First-principles data

Compound	Symmetry	System	Method	Remark	Result	observed
Ni2BiSb	P-6m2	on the lattice of Pd2BiSb	PBE	-	density of states within about 0.2 eV of the Fermi level 0.781 states/eV per atom; mean Fermi velocity 4.930 10⁵ m/s	-
tetragonal Ge1 Si1 W1	I4mm	+1.12% shear strain between [100] and [001]	PBEsol	-	density of states within about 0.2 eV of the Fermi level 0.161 states/eV per atom; mean Fermi velocity 4.932 10⁵ m/s; energy relative to the unstrained cell 1.026 meV/atom; shear stress 2.067 GPa	-
HfZr2VSe8	R3m	at 4 GPa	optB86b-vdW	-	spin polarisation near the Fermi level 26.96 %; largest spin moment on one atom 1.683 μB	-
monoclinic As4 Mg4 Rb1 Sc1	P2/m	-	PBEsol	-	theoretical smallest direct gap 0.519 eV	-
Hg3Zn5S8	Pm	+2% uniaxial strain along [010]	PBE	-	hole mass (harmonic mean over directions) 0.346 m_e	-
trigonal Cd4 Se3 Te1	P3m1	-	LDA	-	lowest optical phonon at the zone centre (negative if imaginary) 24.43 cm⁻¹	-
Mn2CoNi	P4/mmm	-	PBE	-	density of states within about 0.2 eV of the Fermi level 0.713 states/eV per atom; spin polarisation near the Fermi level 46.84 %; largest spin moment on one atom 3.457 μB	-
hexagonal cobalt monosilicide	P6_3/mmc	started as wurtzite	PBE	-	density of states within about 0.2 eV of the Fermi level 0.874 states/eV per atom; energy relative to the P213 structure 689.2 meV/atom	-
tetragonal vanadium dioxide	I4/mmm	+0.5% biaxial strain in the (100) plane	PBEsol	-	theoretical band gap 0.00 eV	unstrained VO2 (phase not stated): band gap 0.67 eV (semiconducting state, below transition)
tetragonal Al1 O2 Pr1 S1	P4/mmm	-	PET-OMat-S (machine-learned potential)	-	bulk modulus 140 GPa	-
cubic hafnium silicate	F-43m	-0.75% biaxial strain in the (001) plane	PBEsol	-	theoretical smallest direct gap 5.755 eV	-
cubic lanthanum aluminate	-	-	PBE+rVV10L	-	theoretical smallest direct gap 3.578 eV	LaAlO3 (R-3c): band gap 5.6 eV (single crystal, optical measurement)
orthorhombic La2 Nb1 O7 Sc1	Ama2	-	MACE-MPA-0 (machine-learned potential)	without LO-TO splitting	highest zone-center phonon 826 cm-1	-
monoclinic Mo3 N4 Ta1	P2/m	-	PET-OMAD-S (machine-learned potential)	-	shear modulus (Hill average) 202.3 GPa; Young's modulus (Hill average) 506.4 GPa; Poisson's ratio (Hill average) 0.252; longitudinal speed of sound in a polycrystal 7.482 km/s; transverse speed of sound in a polycrystal 4.310 km/s; elastic Debye temperature 661.2 K	-
orthorhombic B4 Cr3 Ga1	Pmmm	+3.6% biaxial strain in the (001) plane, other dimensions held	PBE	-	density of states within about 0.2 eV of the Fermi level 0.620 states/eV per atom	-
SrIn2TiO6	R32	-	LAK	-	theoretical band gap 2.07 eV	-
tetragonal O2 Sn1 Zn1	P4mm	-	r2SCAN+D3(BJ)	-	theoretical band gap 1.72 eV	-
trigonal N2 Nb1 V1	P3m1	-	MACE-MPA-0 (machine-learned potential)	doubtful: it relaxed to a cell whose proportions differ from the given one's by over 8%	elastic constant C44 40.37 GPa	-
Cr2CO	P-6m2	-	PBEsol+U	doubtful	density of states within about 0.2 eV of the Fermi level 0.753 states/eV per atom; mean Fermi velocity 3.526 10⁵ m/s	-
D022 Pd3Ta	I4/mmm	-	r2SCAN	-	volume 15.2 Å³/atom	volume 15.01 Å³/atom (diffraction)
monoclinic Ge3 N8 Si2 Sn1	Pm	+1% biaxial strain in the (001) plane	HSE06@PBE	-	theoretical band gap 3.83 eV	-
Y2Sc3AlN6	Cm	-	PBEsol	doubtful: the gap is so narrow that the bands may be inverted	electron effective mass 0.19 m_e	-
orthorhombic Co1 Hf3 Ni1 Si3	Amm2	+0.8% biaxial strain in the (001) plane	SevenNet-0 (machine-learned potential)	-	energy relative to the unstrained cell 0.900 meV/atom; mean in-plane stress, positive in tension 1.190 GPa	-
zinc-blende cadmium telluride	F-43m	-	PBE	-	Poisson's ratio (Hill average) 0.333; longitudinal speed of sound in a polycrystal 3.121 km/s; transverse speed of sound in a polycrystal 1.562 km/s; elastic Debye temperature 157.4 K	Poisson's ratio 0.41 (zincblende), longitudinal speed of sound 3.4 km/s (zincblende, 300 K), transverse speed of sound 1.7 km/s (zincblende, 300 K), Debye temperature 158 K